formula  symmetry  system  functional  remark  result  measured
triclinic C14N2H6TeSe  P1  -  r2SCAN+D3(BJ)  doubtful  hole mass (harmonic mean over directions) 0.520 m_e  -
tetragonal CsRbK2Sr4Bi4  I4mm  under biaxial strain of +1.6% in the (001) plane, other dimensions fixed  GLLB-SC  -  hole mass (harmonic mean over directions) 1.049 m_e  -
PtS2Cl6  P-1  at 2 GPa  HSE06+D3(BJ)  doubtful  hole mass (harmonic mean over directions) 2.232 m_e  -
triclinic C6H2B2Cl2Se4  P-1  biaxially strained by -2% in the (001) plane  BEEF-vdW  doubtful  hole mass (harmonic mean over directions) 2.432 m_e  -
tetragonal LiAg2PSe4  I-4  -  SOGGA  -  hole mass (harmonic mean over directions) 0.837 m_e  -
orthorhombic vanadium molybdenum oxide (V2MoO8)  Cmm2  -  DFT (PBEsol)  -  hole mass (harmonic mean over directions) 1.880 m_e; median energy of the optical transitions 4.269 eV  -
Hf2N2Se  P63/mmc  -0.8% biaxial strain in the (0001) plane  DFT (PBEsol)  -  hole mass (harmonic mean over directions) 0.388 m_e; energy relative to the unstrained cell 2.355 meV/atom; mean in-plane stress, positive in tension -3.021 GPa  -
C26H16Te2  P2/c  -  rVV10  -  hole mass (harmonic mean over directions) 2.297 m_e; shear modulus (Hill average) 3.38 GPa; Young's modulus (Hill average) 9.28 GPa; Poisson's ratio (Hill average) 0.374  -
rhombohedral ZrSn3S7Se  R3m  -  r2SCAN meta-GGA  -  hole mass (harmonic mean over directions) 1.028 m_e  -
hexagonal GeAt2  P6_3mc  -  EV93  -  hole mass (harmonic mean over directions) 1.156 m_e  -
triclinic C4H5N3O5  P-1  -  r2SCAN meta-GGA  doubtful  hole mass (harmonic mean over directions) 3.467 m_e  -
orthorhombic magnesium mercury zinc selenide (MgHg2ZnSe4)  Aem2  -  r2SCAN meta-GGA  doubtful  hole mass (harmonic mean over directions) 0.241 m_e  -
tetragonal intermetallic CsSrBi  P4/nmm  at 1 GPa  HLE16  doubtful  hole mass (harmonic mean over directions) 1.516 m_e  -
triclinic Cu2ZnCdGa2S6  P1  biaxially strained by -2.4% in the (001) plane  DFT-LDA  -  hole mass (harmonic mean over directions) 0.408 m_e  -
tetragonal MgLi2SiS4  I-42m  -  r2SCAN meta-GGA  -  hole mass (harmonic mean over directions) 1.502 m_e; shear modulus (Hill average) 21.26 GPa; Young's modulus (Hill average) 55.34 GPa; elastic constant C11 71.14 GPa; elastic constant C12 44.92 GPa  -
2H-WS2  -  under +3.6% shear between [11-20] and [1-100]  r2SCAN+D3(BJ)  -  hole mass (harmonic mean over directions) 0.642 m_e; energy relative to the unstrained cell 7.207 meV/atom; shear stress 3.564 GPa  WS2 (single layer, P63/mmc): hole mass = 0.4 m_e (monolayer, film, 110 K, ARPES)
tetragonal platinum sulfide (PtS)  P4_2/mmc  biaxially strained by -1.5% in the (001) plane  r2SCAN meta-GGA  -  hole mass (harmonic mean over directions) 0.399 m_e; energy relative to the unstrained cell 4.638 meV/atom; mean in-plane stress, positive in tension -2.621 GPa  -
triclinic C7H5Br2NO2  P-1  -1% strain applied along the [001] axis  r2SCAN+D3(BJ)  -  hole mass (harmonic mean over directions) 2.755 m_e  -
monoclinic Ca2MnSbO6  C2/m  under +2.4% shear between [001] and [010]  HSE06 hybrid DFT  not the ground state  hole mass (harmonic mean over directions) 1.116 m_e; largest spin moment on one atom 3.468 μB; energy relative to the unstrained cell 1.880 meV/atom; shear stress 2.125 GPa  -
LaSn2TaO6  Fm-3m  -  r2SCAN meta-GGA  -  hole mass (harmonic mean over directions) 0.472 m_e; median energy of the optical transitions 4.805 eV  -
AlGaS2Se  Cmc21  +1.6% biaxial strain in the (010) plane, other dimensions held  GLLB-SC  -  hole mass (harmonic mean over directions) 1.035 m_e  -
tetragonal scandium indium aluminum nitride (ScIn2AlN4)  P4/mmm  -  r2SCAN meta-GGA  -  hole mass (harmonic mean over directions) 0.455 m_e  -
cubic beryllium mercury sulfide (BeHg3S4)  P-43m  at 2 GPa  DFT (PBEsol)  -  hole mass (harmonic mean over directions) 0.850 m_e; median energy of the optical transitions 4.159 eV  -
Al2PSb  I-42d  -2.4% uniaxial strain along [100]  r2SCAN meta-GGA  -  hole mass (harmonic mean over directions) 0.309 m_e; energy relative to the unstrained cell 3.275 meV/atom; uniaxial stress, positive in tension -1.729 GPa  -
ilmenite CdSnO3  R-3  -  r2SCAN meta-GGA  doubtful  hole mass (harmonic mean over directions) 2.669 m_e  -
monoclinic In2Ga2Te3Se3  Cm  -  r2SCAN+D3(BJ)  -  hole mass (harmonic mean over directions) 0.451 m_e  -
CsCl-type CsBr  Pm-3m  -2.4% biaxial strain in the (110) plane  DFT (PBEsol)  doubtful  hole mass (harmonic mean over directions) 1.009 m_e  -
monoclinic ruthenium oxide (RuO4)  C2/c  -  SCAN  doubtful  hole mass (harmonic mean over directions) 4.667 m_e  -
triclinic C18H10Cl2O2Te2  P-1  -  r2SCAN+D3(BJ)-ATM  doubtful  hole mass (harmonic mean over directions) 3.446 m_e  -
monoclinic LiPO2  P2_1/m  -  r2SCAN+D3(BJ)  -  hole mass (harmonic mean over directions) 1.574 m_e  -
Cu3NO3Se  R3c  -  DFT (PBEsol)  -  hole mass (harmonic mean over directions) 2.604 m_e; elastic constant C11 64.07 GPa; elastic constant C12 36.15 GPa; elastic constant C13 29.92 GPa; elastic constant C33 46.88 GPa  -
cubic cadmium titanium oxide (Cd6TiO8)  Fm-3m  -  r2SCAN meta-GGA  -  hole mass (harmonic mean over directions) 0.890 m_e  -